First-principles data

When Ba<sub>2</sub>SrUO<sub>6</sub> (R-3, #148) is calculated with PBEsol+U+D4 (remark: without LO-TO splitting), the ω<sub>max</sub>(Γ) is 725 cm-1.
We ran PET-OMat-S (machine-learned potential) on SrCa<sub>3</sub>Ag<sub>4</sub> (P3m1, #156) and found that its mean atomic volume is 32.5 Å3/atom.
We ran PET-OMAD-S (machine-learned potential) on IrPdGe (P4/nmm) and found that its mean atomic volume is 15.4 Å3/atom.
We ran r2SCAN+rVV10 on Ag<sub>2</sub>CoSnS<sub>4</sub> (I-4, #82) ((001) plane strained biaxially by +1%, remaining dimensions unchanged) and found that its net spin moment is 0.00 μ_B/atom.
When LiNbO3-type zinc metatitanate (ε_[0001] = +3.6%, uniaxial) is calculated with PET-OMAD-S (machine-learned potential), the energy relative to the unstrained structure is 7.499 meV/atom and the stress along the uniaxial loading direction (positive for tension) is 6.464 GPa.
When Zr<sub>2</sub>Sn (P4/nmm, #129) is calculated with PBEsol, the bulk modulus is 111 GPa.
We ran vdW-DF-cx on Rb<sub>2</sub>LaYO<sub>4</sub> (P2/m, #10) and found that its calculated band-gap energy is 3.18 eV.
When CaPb<sub>3</sub>Ge<sub>2</sub>O<sub>8</sub> (C2, #5) (ε_[010] = -1%, uniaxial) is calculated with r2SCAN (remark: doubtful), the hole eff. mass (directional harmonic avg.) is 1.927 m0.
We ran SOGGA11 on Sr<sub>2</sub>Fe<sub>3</sub>O<sub>5</sub> (Cmmm, #65) (antiferromagnetic order between adjacent (100) planes) and found that its net spin moment is 0.00 μ_B/atom.
When BaPd<sub>2</sub>Ga (Pmmn, #59) is calculated with HSE06, the mean atomic volume is 23.8 Å3/atom.
When CoPd3Ni4 (I4/mmm) is calculated with HSE06, the mean atomic volume is 13.2 Å3/atom.
We ran rev-vdW-DF2 on Mg<sub>4</sub>Ta<sub>2</sub>Ni<sub>3</sub>Pd<sub>3</sub> (P4/mmm, #123) and found that its calculated band-gap energy is 0.00 eV.
We ran vdW-DF2 on Ge<sub>3</sub>SnC<sub>4</sub> (Pm, #6) and found that its density of states N(E) averaged over approximately E<sub>F</sub> ± 0.2 eV is 0.287 states/eV per atom.
When HgZn<sub>4</sub>SeTe<sub>4</sub> (Cm, #8) (P = 4.5 GPa) is calculated with CAM-B3LYP, the calculated band-gap energy is 4.52 eV.
When Ta7Fe (Im-3m) is calculated with r2SCAN, the bulk modulus is 204 GPa.
We ran OFR2 on LiPt2 (Fd-3m) and found that its mean atomic volume is 16.5 Å3/atom. Experimentally, it has a volume of 18.29 Å³/atom (diffraction).
We ran r2SCAN+rVV10 on PdNiSn (P-62m, #189) and found that its E<sub>f</sub> is -0.28 eV/atom.
We ran LDA on RbAgSiH<sub>6</sub> (P312, #149) and found that its mean atomic volume is 12.9 Å3/atom.
We ran r2SCAN on Cr<sub>3</sub>Au (Pm-3n, #223) and found that its mass density is 11.40 g cm⁻³, its mean distance to the closest neighbouring atom is 2.411 Å, its cell parameter a is 4.684 Å and its avg. NN distance at the Cr site (14 neighbors) is 2.722 Å.
When zinc silicon diphosphide (Pna2<sub>1</sub>, #33) (ε_[100] = +1.5%, uniaxial) is calculated with TASK, the calculated band-gap energy is 2.30 eV. Experiment gives ZnSiP2 (chalcopyrite, I-42d) a band gap of 2.13 eV (300 K, pseudodirect, undoped).
When Sn<sub>2</sub>Hg<sub>2</sub>ZnSe<sub>5</sub> (I-4m2, #119) is calculated with r2SCAN, the mean atomic volume is 31.2 Å3/atom.
When Ba<sub>3</sub>GeO (Pm-3m, #221) is calculated with PBEsol (remark: without LO-TO splitting), the ω<sub>max</sub>(Γ) is 200 cm-1.
We ran HSE06 on Mg<sub>2</sub>Pb<sub>3</sub>Se<sub>4</sub>Te (Imm2, #44) and found that its mass density is 5.236 g cm⁻³, its mean distance to the closest neighbouring atom is 2.791 Å, its cell parameter a is 4.476 Å, its unit-cell edge length b is 4.707 Å, its unit cell dimension c is 33.53 Å and its avg. NN distance at the Pb site (4 neighbors) is 2.980 Å.
We ran r2SCAN on Pt3Co5Pd2 (P3m1) (on the lattice of Fe3Co5Pd2) and found that its mean distance to the closest neighbouring atom is 2.484 Å and its avg. NN distance at the Pt site (12 neighbors) is 2.622 Å.
When HfRuRhIn (P-43m, #215) ((111)-plane biaxial strain: +3%) is calculated with r2SCAN, the energy relative to the unstrained structure is 32.79 meV/atom and the mean in-plane stress (negative in compression) is 10.29 GPa.
When disodium dichromate (C2/m, #12) is calculated with SevenNet-0 (machine-learned potential), the minimum optical phonon frequency ω<sub>min</sub> at the Γ point (imaginary modes negative) is 68.05 cm-1.
When VRuCoNi (Pmmm, #47) is calculated with PET-OMat-S (machine-learned potential), the VRH shear modulus G is 127.1 GPa, the polycrystalline Young's modulus (Hill) is 320.9 GPa, the Poisson's ratio from the Hill-averaged bulk and shear moduli is 0.263, the longitudinal sound velocity v<sub>l</sub> (polycrystalline) is 6.493 km s⁻¹, the transverse sound velocity v<sub>t</sub> of the polycrystalline aggregate is 3.683 km s⁻¹ and the Debye temperature from elastic constants is 533.3 K.
When PbPdPt<sub>2</sub>O<sub>6</sub> (Cmmm, #65) is calculated with WC (remark: doubtful: it includes the strain energy of another functional's geometry), the E<sub>f</sub> is -0.66 eV/atom.
When MgTiO3 (I4/m) is calculated with rigid-ion Morse (force field), the minimum optical phonon frequency ω<sub>min</sub> at the Γ point (imaginary modes negative) is 60.44 cm-1.
When W<sub>2</sub>Ta<sub>3</sub>C<sub>5</sub> (R-3m, #166) is calculated with PBEsol, the density of states N(E) averaged over approximately E<sub>F</sub> ± 0.2 eV is 0.384 states/eV per atom.
When rock-salt cadmium(II) sulfide ((110)-plane biaxial strain: -4.5%) is calculated with r2SCAN, the mean atomic volume is 19.4 Å3/atom. Measurements on unstrained CdS (F-43m) find a volume of 24.81 Å³/atom (diffraction).
We ran SevenNet-l3i5 (machine-learned potential) on IrRhCoCu (P3m1, #156) and found that its VRH shear modulus G is 55.04 GPa, its polycrystalline Young's modulus (Hill) is 151.1 GPa, its elastic modulus C<sub>11</sub> is 331.7 GPa, its elastic modulus C<sub>12</sub> is 192.2 GPa, its elastic modulus C<sub>13</sub> is 126.8 GPa and its elastic modulus C<sub>33</sub> is 256.2 GPa.